Q: What does SevenNet-0 (machine-learned potential) give for SrSnH6 in Fm-3m (remark: without LO-TO splitting)?
A: The highest phonon wavenumber at q = 0 (without LO–TO splitting) is 1623 1/cm.

Q: What does DFT-LDA give for Rh2ZnAl in Fm-3m (remark: without LO-TO splitting)?
A: The highest phonon wavenumber at q = 0 (without LO–TO splitting) is 312 1/cm.

Q: What does r2SCAN meta-GGA give for NaInI4 in I-4 (remark: without LO-TO splitting)?
A: The highest phonon wavenumber at q = 0 (without LO–TO splitting) is 183 1/cm.

Task: estimate the HSE06 hybrid DFT result for wolframite InTaO4 in P2/c (+0.5% biaxial strain in the (001) plane) (remark: without LO-TO splitting).
Answer: highest phonon wavenumber at q = 0 (without LO–TO splitting) 825 1/cm
In the lab, unstrained InTaO4 (P2/c) shows a highest zone-centre phonon of 829 cm⁻¹ (powder, Raman scattering).

Task: estimate the DFT-LDA result for RbLuS2 in P63/mmc (remark: without LO-TO splitting).
Answer: highest phonon wavenumber at q = 0 (without LO–TO splitting) 294 1/cm

Q: What does HSE06+D3 give for LuHAt2 in P63/mmc (remark: without LO-TO splitting)?
A: The highest phonon wavenumber at q = 0 (without LO–TO splitting) is 858 1/cm.

Task: estimate the DFT (PBEsol) result for 4H-Ge in P63/mmc (-1.6% [11-20] uniaxial strain) (remark: without LO-TO splitting).
Answer: highest phonon wavenumber at q = 0 (without LO–TO splitting) 291 1/cm
In the lab, unstrained Ge (diamond, Fd-3m) shows a highest zone-centre phonon of 300.7 cm⁻¹ (single crystal, 298 K, Raman scattering).

Q: What does HSE06 hybrid DFT give for ordered ZnS0.75Se0.25 in P-4m2 (pressurized to 16 GPa) (remark: without LO-TO splitting)?
A: The highest phonon wavenumber at q = 0 (without LO–TO splitting) is 392 1/cm.

Task: estimate the DFT-LDA result for B2PSb in R3m (+2% [11-20] uniaxial strain) (remark: without LO-TO splitting).
Answer: highest phonon wavenumber at q = 0 (without LO–TO splitting) 787 1/cm

Q: What does PET-OMat-S (machine-learned potential) give for TiMoGeSi3 in C2 (remark: without LO-TO splitting)?
A: The highest phonon wavenumber at q = 0 (without LO–TO splitting) is 413 1/cm.

Task: estimate the DFT (PBEsol) result for Mg3Cu2In in P4/mmm (remark: doubtful: the k-mesh, or the interpolation on it, may be too coarse; without LO-TO splitting).
Answer: highest phonon wavenumber at q = 0 (without LO–TO splitting) 262 1/cm

Task: estimate the PET-OMat-S (machine-learned potential) result for In4P2AsSb in P-4m2 (remark: without LO-TO splitting).
Answer: highest phonon wavenumber at q = 0 (without LO–TO splitting) 287 1/cm

Task: estimate the MACE-MPA-0 (machine-learned potential) result for tetragonal BaPbO3 (-2% (100) biaxial strain) (remark: without LO-TO splitting).
Answer: highest phonon wavenumber at q = 0 (without LO–TO splitting) 627 1/cm

Q: What does HSE06 hybrid DFT give for CoIn2 in I4/mcm (remark: doubtful; without LO-TO splitting)?
A: The highest phonon wavenumber at q = 0 (without LO–TO splitting) is 237 1/cm.

Q: What does DFT (PBEsol) give for Co2GaGe in Fm-3m (remark: without LO-TO splitting)?
A: The highest phonon wavenumber at q = 0 (without LO–TO splitting) is 221 1/cm.

Q: What does HSE06 hybrid DFT give for NbCu in P63/mmc (remark: without LO-TO splitting)?
A: The highest phonon wavenumber at q = 0 (without LO–TO splitting) is 352 1/cm.

Q: What does HISS give for ScCuSn in P63mc (remark: without LO-TO splitting)?
A: The highest phonon wavenumber at q = 0 (without LO–TO splitting) is 267 1/cm.

Q: What does rVV10 give for PdAlO2 in R-3m (remark: without LO-TO splitting)?
A: The highest phonon wavenumber at q = 0 (without LO–TO splitting) is 725 1/cm.

Task: estimate the WC result for MgH2CdO2Cl2 in P3m1 (remark: without LO-TO splitting).
Answer: highest phonon wavenumber at q = 0 (without LO–TO splitting) 3476 1/cm

Task: estimate the PET-OMat-S (machine-learned potential) result for CrZrCN in R3m (remark: not the ground state; without LO-TO splitting).
Answer: highest phonon wavenumber at q = 0 (without LO–TO splitting) 634 1/cm

Task: estimate the DFT (PBEsol) result for BaMoO4 in I41/amd (remark: without LO-TO splitting).
Answer: highest phonon wavenumber at q = 0 (without LO–TO splitting) 911 1/cm
When BaMoO4 (I41/a) is measured, the highest zone-centre phonon is 892 cm⁻¹ (spontaneous Raman).

Q: What does r2SCAN meta-GGA give for TiAgF6 in P-1 (+1% (001) biaxial strain) (remark: without LO-TO splitting)?
A: The highest phonon wavenumber at q = 0 (without LO–TO splitting) is 630 1/cm.

Q: What does HSE06 hybrid DFT give for anti-CdI2-type Ti2O (-1% [1-100] uniaxial strain) (remark: without LO-TO splitting)?
A: The highest phonon wavenumber at q = 0 (without LO–TO splitting) is 508 1/cm.

Task: estimate the PET-OMAD-S (machine-learned potential) result for La4Mg3Ga in R-3m (remark: without LO-TO splitting).
Answer: highest phonon wavenumber at q = 0 (without LO–TO splitting) 200 1/cm